Calculated properties

| compound | space group | system | method | remark | result | experimental value |
|---|---|---|---|---|---|---|
| Sn2Ge2SSe3 | Pm | 2 + 2 superlattice | rev-vdW-DF2 | - | hole mass (harmonic mean over directions) 0.299 m_e | - |
| tetragonal FNSrZn | #129 | - | GGA-PBE | - | formation energy -1.52 eV/atom | - |
| Zn2Cd2S2TeSe | P-421m | 2 + 2 superlattice | HSE06@PBE | - | calculated band gap 1.73 eV | - |
| GaInSeTe | - | 2D sheet, double layer, 180° relative rotation, Se facing a hollow of the other layer | r2SCAN+rVV10 | - | calculated smallest direct gap 1.400 eV | - |
| rhombohedral IMg2P | #160 | - | SevenNet-l3i5 (machine-learned potential) | - | elastic constant C44 7.17 GPa; highest zone-centre vibration of the computed cell 419.4 cm⁻¹ | - |
| HgAlGaS4 | I-4 | 1 + 1 superlattice | HSE06@PBE | - | calculated band gap 2.88 eV | - |
| L10 AgPd | - | superlattice with a 1 + 1 repeat | GGA-PBE | - | density 10.82 g/cm³; mean distance to the nearest neighbour 2.839 Å; lattice constant a 2.839 Å; lattice constant c 4.080 Å; mean distance from Ag to its 12 nearest neighbours 2.855 Å; mean distance from Pd to its 12 nearest neighbours 2.855 Å | - |
| MoTe2 | - | sheet, two layers, turned 180°, Te over Te | GGA-PBEsol | - | electron affinity 3.78 eV | - |
| TaMoSe4 | P-6m2 | - | rev-vdW-DF2 | - | formation energy -0.76 eV/atom | - |
| BiS3Sb | - | 2D sheet, double layer, interlayer rotation 180°, S–S eclipsed across the interface | PET-MAD-S 1.6+D3(BJ) (machine-learned potential) | - | binding energy of the two layers 0.169 J/m² | - |
| RuOs | P-6m2 | 1 + 1 superlattice | r²SCAN | - | resistivity times mean free path, ρλ (along c) 4.176 10⁻¹⁶ Ω m² | - |
| trigonal CsKSn2P2 (cesium potassium tin phosphide) | #156 | superlattice with a 2 + 2 repeat | LAK | - | calculated band gap 1.04 eV | - |
| TaNbGa6 | Cmmm | 1 + 1 superlattice | PET-OMat-S (machine-learned potential) | - | formation energy -0.23 eV/atom | - |
| monoclinic GeO8SiSnZr | #6 | superlattice with a 1 + 1 repeat | SevenNet-0 (machine-learned potential) | - | bulk modulus 212 GPa | - |
| PtTe2 (platinum telluride) | - | 2D sheet, double layer, interlayer rotation 180°, Te–Te eclipsed across the interface | HSE06@PBE | - | calculated smallest direct gap 0.870 eV | - |
| hexagonal Ga2NPV4 | #187 | superlattice with a 2 + 2 repeat | LDA | - | calculated band gap 0.00 eV | - |
| CdF2 | - | sheet, two layers, turned 180°, F over F | PET-MAD-S 1.6+D3(BJ) (machine-learned potential) | - | binding energy of the two layers 0.111 J/m² | - |
| monoclinic Ga2ScAlAs4 (gallium scandium aluminum arsenide) | #7 | superlattice with a 2 + 2 repeat | GGA-PBE | - | mean distance from Al to its 4 nearest neighbours 2.482 Å; mean distance from Sc to its 4 nearest neighbours 2.625 Å | - |
| trigonal GaIn3S2SeTe | #156 | superlattice with a 2 + 2 repeat | PBE+D3(BJ) | - | formation energy -0.48 eV/atom | - |
| orthorhombic HfVO4 (hafnium vanadium oxide) | #65 | superlattice with a 1 + 1 repeat | GGA-PBEsol | - | density of states within about 0.4 eV of the Fermi level 0.450 states/eV per atom; spin polarisation near the Fermi level 97.56 %; largest spin moment on one atom 1.017 μB | - |
| InS (indium sulfide) | - | 2D sheet, double layer, interlayer rotation 180°, S–S eclipsed across the interface | PBE+D3(BJ) | - | ionization energy 6.18 eV | - |
| monoclinic CdK2PPbSb | #7 | superlattice with a 2 + 2 repeat | PET-OMAD-S (machine-learned potential) | - | volume 34.0 Å³/atom | - |
| rhombohedral SSeW | #160 | superlattice with a 1 + 1 repeat | PBE+D3(BJ) | - | volume 18.5 Å³/atom | - |
| monoclinic GaAlSb2 (gallium aluminum antimonide) | #8 | - | GGA-PBE | - | mean electron effective mass 0.13 m_e | - |
| orthorhombic GeS2 | #72 | - | PBE+D3(BJ) | - | volume 25.4 Å³/atom | GeS2 (I-42d): volume = 22.88 Å³/atom (diffraction) |
| rutile GeO2 | #136 | - | GW (G0W0@PBE) | - | calculated band gap 3.50 eV | band gap = 4.68 eV (rutile, 10 K, optical absorption) |
| Si6GeCSn4 | Pc | 2 + 2 superlattice | GGA-PBEsol | - | mean distance from Ge to its 4 nearest neighbours 2.457 Å; mean distance from C to its 4 nearest neighbours 2.024 Å | - |
| SeTeW | - | 2D sheet | rev-vdW-DF2 | doubtful | ionization energy 4.81 eV | - |
| tetragonal intermetallic AgAuCu2Sn2 | #107 | superlattice with a 1 + 1 repeat | GGA-PBEsol | - | calculated band gap 0.00 eV | - |
| Fe2Co4MnNi | P4/mmm | 1 + 1 superlattice | GGA-PBEsol | doubtful | density 9.097 g/cm³; mean distance to the nearest neighbour 2.455 Å; lattice constant a 3.484 Å; lattice constant c 6.934 Å; mean distance from Ni to its 12 nearest neighbours 2.463 Å; mean distance from Mn to its 12 nearest neighbours 2.456 Å | - |
| tetragonal LaCoNiGe2 (lanthanum cobalt nickel germanide) | #129 | superlattice with a 1 + 1 repeat | vdW-DF-C09 | - | density of states within about 0.4 eV of the Fermi level 0.841 states/eV per atom; spin polarisation near the Fermi level 3.38 %; largest spin moment on one atom 0.471 μB | - |
| hexagonal GaInO3 | - | - | WC | - | volume 11.8 Å³/atom | volume = 11.42 Å³/atom (diffraction) |